At the DFT (r2SCAN) level, Al2Pd5Pr(101) (I4/mmm, no. 139) shows a workfunction of 4.28 eV.
At the DFT (r2SCAN) level, the (112) surface of PrNi2Si2 (I4/mmm) (no spin) shows a workfunction of 4.00 eV.
At the DFT (r2SCAN) level, B2NiW(110) (Pmma, no. 51) (no spin) shows a workfunction of 4.95 eV.
According to DFT (r2SCAN), FeNiSi2(100) (P21, no. 4) (no spin) has a workfunction of 4.62 eV.
At the DFT (r2SCAN) level, Nb6SbSn(221) (Pm-3, no. 200) shows a workfunction of 3.86 eV.
According to DFT (r2SCAN), PrRh2Si2(103) (I4/mmm, no. 139) has a workfunction of 3.87 eV.
According to DFT (r2SCAN), CRe3U(111) (Pm-3m, no. 221) has a workfunction of 4.82 eV.
According to DFT (r2SCAN), body-centered cubic Nb(211) has a workfunction of 3.81 eV. Experimentally, it has a work function of 4.45 eV ((211) face).
According to DFT (PBEsol), GaNb6Te(221) (Pm-3, no. 200) has a workfunction of 3.80 eV.
According to r²SCAN+rVV10, NaCl-type HgPo(331) has a workfunction of 4.81 eV.
According to DFT (PBEsol), CRu3Ta(100) (Pm-3m, no. 221) (another cut) has a workfunction of 3.90 eV.
According to DFT (PBEsol), Ir2NiW(010) (Cmcm, no. 63) (no spin) has a workfunction of 5.26 eV.
At the DFT (PBEsol) level, AlNb12Sb2Si(111) (Fm-3, no. 202) shows a workfunction of 3.79 eV.
At the DFT (r2SCAN) level, the (102) surface of PrPd2Si2 (I4/mmm) shows a workfunction of 3.57 eV.